compound; symmetry; system; lab value; functional; result
tetragonal VIn₂AsO₈; I4̄; -; -; TASK; calculated min. direct gap 3.123 eV
cinnabar-type mercury(II) oxide; -; +1% uniaxial strain along [11-20]; unstrained HgO (Imm2): volume 16.13 Å³/atom (diffraction); HSE06+D3; volume per atom 17.3 Å³/atom
trigonal Sn₆Au₃Pd; P3m1; -; -; rVV10; electronic DOS in a window of about ±0.2 eV centered on the Fermi energy 0.419 states/eV per atom
monoclinic Zn₃LiKO₄; Cm; +1.5% biaxial strain in the (001) plane; -; DFT-LDA; calculated min. direct gap 1.742 eV